DFT results

When STeV in P-3m1, #164 (constrained to the MoSTe lattice) is calculated with PBE+D3(BJ), the net spin moment is 0.3 μB per atom.

When Al<sub>4</sub>Cu<sub>3</sub>Ni<sub>5</sub> in P3m1, #156 (at a pressure of 10 GPa) is calculated with MACE-MPA-0 (machine-learned potential), the average volume per atom is 11 Å³/atom.

We ran PET-OMat-S (machine-learned potential) on Al<sub>3</sub>Sn in I4/mmm, #139 and found that its formation energy from the elements is 0.1 eV per atom.

When In<sub>3</sub>Ni<sub>2</sub> in P-3m1, #164 is calculated with PBEsol, the D(E) averaged from about 0.2 eV below to about 0.2 eV above E<sub>F</sub> is 0.337 states/eV per atom.

When Ba<sub>2</sub>Cl<sub>4</sub>I<sub>2</sub>Mg in I4/mmm, #139 (at a pressure of 1.5 GPa) is calculated with PBEsol, the conduction-band effective mass is 0.60 m0.

When cubic spinel zinc gallate (+2.4% [111] uniaxial strain) is calculated with GFN1-xTB (tight binding), the average volume per atom is 12 Å³/atom.

When HfTa3C4 in Pm-3m (at 7.5 GPa) is calculated with PBE, the D(E) averaged from about 0.2 eV below to about 0.2 eV above E<sub>F</sub> is 0.280 states/eV per atom.

We ran WC on ordered Si<sub>1.5</sub>Ge<sub>0.5</sub>C in P3m1, #156 (at a pressure of 2 GPa) and found that its average volume per atom is 13 Å³/atom.

When CrMoO<sub>6</sub> in Amm2, #38 (+1.5% equibiaxial strain in (001)) is calculated with LAK, the conduction-band effective mass is 0.93 m0.

Experimentally, unstrained Ag (P63/mmc) has a volume of 18.04 Å³/atom (diffraction). When 4H hexagonal elemental silver (+2.4% equibiaxial strain in (0001)) is calculated with PBEsol, the average volume per atom is 17 Å³/atom.

We ran MACE-MPA-0 (machine-learned potential) on Ge<sub>2</sub>Si<sub>2</sub>TaW in P4mm, #99 and found that its modulus of rigidity (Hill average) is 122.4 GPa, its Hill Young's modulus E<sub>H</sub> is 297.9 GPa, its elastic modulus C<sub>11</sub> is 298.2 GPa, its elastic modulus C<sub>12</sub> is 129.2 GPa, its elastic modulus C<sub>13</sub> is 87.18 GPa and its elastic modulus C<sub>33</sub> is 377.3 GPa.

When Ruddlesden–Popper Ca<sub>3</sub>Mn<sub>2</sub>O<sub>7</sub> in Cmc2<sub>1</sub>, #36 (-1.5% [001] uniaxial strain) is calculated with LDA, the largest single-site spin moment (m<sub>max</sub>) is 2.796 Bohr magnetons.

We ran PBEsol on NaSb in P4/mmm and found that its lowest zone-center optical phonon frequency (negative if imaginary) is 114.2 1/cm.

When CsAsI4 in Cmmm is calculated with HSE06@PBE, the theoretical minimum vertical band gap is 1.813 eV.

We ran PBEsol on MnPb3Se2Te2 in Pm (remark: not the ground state) and found that its net spin moment is 0.6 μB per atom.

When CrBr<sub>2</sub> (chromium dibromide) in C2/m, #12 (at a pressure of 3 GPa) is calculated with r2SCAN (remark: not the ground state), the net spin moment is 1.3 μB per atom.

We ran r2SCAN0 on Li<sub>2</sub>NbO<sub>6</sub>V in Amm2, #38 (constrained to the Li<sub>2</sub>TaNbO<sub>6</sub> lattice) and found that its theoretical bandgap is 4.9 eV.

We ran PET-OMAD-S (machine-learned potential) on CdMgO<sub>6</sub>W<sub>2</sub> in Pmn2<sub>1</sub>, #31 and found that its average volume per atom is 11 Å³/atom.

We ran PBEsol on BaSrSn2Se6 in Imm2 and found that its lowest zone-center optical phonon frequency (negative if imaginary) is -60.95 1/cm.

When AgCrSi2O6 in C2/c is calculated with PBE+U, the largest single-site spin moment (m<sub>max</sub>) is 2.930 Bohr magnetons.

When a two-dimensional crystal of SSeSn is calculated with HSE06, the theoretical minimum vertical band gap is 1.893 eV.

When NaNO3 (R-3c) is measured, the volume is 12.50 Å³/atom (diffraction). When nitratine (sodium nitrate) is calculated with r2SCAN, the average volume per atom is 12 Å³/atom.

When Al<sub>2</sub>As<sub>5</sub>B<sub>2</sub>Ga in Imm2, #44 (-2% [100] uniaxial strain) is calculated with r2SCAN, the first-shell As bond distance (max.) is 2.402 Å and the average Poisson strain is 0.368 %.

When Al<sub>2</sub>LuO<sub>6</sub>Y in Imm2, #44 is calculated with r2SCAN, the low-frequency dielectric constant is 26.

When GeMgN<sub>4</sub>Sn<sub>2</sub> in C2, #5 (+4.5% [001]/[010] shear strain) is calculated with HSE06@PBE, the theoretical bandgap is 1.5 eV.

We ran r2SCAN on AlPO4 in I-4 (-1% biaxial strain in the (001) plane) (remark: without LO-TO splitting) and found that its top zone-centre optical mode is 1112 1/cm.

We ran PBEsol on Se<sub>5</sub>TaV in I4mm, #107 and found that its D(E) averaged from about 0.2 eV below to about 0.2 eV above E<sub>F</sub> is 0.662 states/eV per atom, its spin polarisation of the electronic states near the Fermi level is 2.62 % and its largest single-site spin moment (m<sub>max</sub>) is 0.086 Bohr magnetons.

When Cd3PbS2Se2 in Pm is calculated with PBEsol+D3(BJ) (remark: doubtful: it includes the strain energy of another functional's geometry), the formation energy from the elements is -0.4 eV per atom.

We ran SevenNet-l3i5 (machine-learned potential) on FeGaInO<sub>4</sub> in R3m, #160 (remark: not the ground state; without LO-TO splitting) and found that its top zone-centre optical mode is 576 1/cm.

When a two-dimensional crystal of BSb (boron antimonide) (in-plane strain: -1%, biaxial) is calculated with SevenNet-0 (machine-learned potential) (remark: without LO-TO splitting), the top zone-centre optical mode is 499 1/cm.

We ran optB88-vdW on C<sub>2</sub>Hf<sub>3</sub>N<sub>6</sub>Nb<sub>5</sub> in Amm2, #38 ((001) biaxial strain, ε<sub>∥</sub> = +2%, ε<sub>⊥</sub> = 0) and found that its D(E) averaged from about 0.4 eV below to about 0.4 eV above E<sub>F</sub> is 0.350 states/eV per atom.

We ran HSEsol on a two-dimensional crystal of GaS (gallium(II) sulfide) (in-plane strain: +4.8%, biaxial) and found that its theoretical minimum vertical band gap is 2.255 eV.